Simulation summary

| Crystal | Space group | System | Functional | Volume [Å³/atom] | experimental value |
|---|---|---|---|---|---|
| wurtzite AlAs | P63mc | - | LDA | 22 | AlAs (F-43m): volume 22.67 Å³/atom (diffraction) |
| TaVO5 | Pm | under an applied pressure of 4.5 GPa | PBEsol | 12 | TaVO5 (Pnma) at ambient pressure: volume 16.19 Å³/atom (diffraction) |
| CdSiN2 | P-6m2 | - | LDA | 13 | - |
| In5AlPSb5 | Cm | +1% uniaxial strain along [100] | PBE | 34 | - |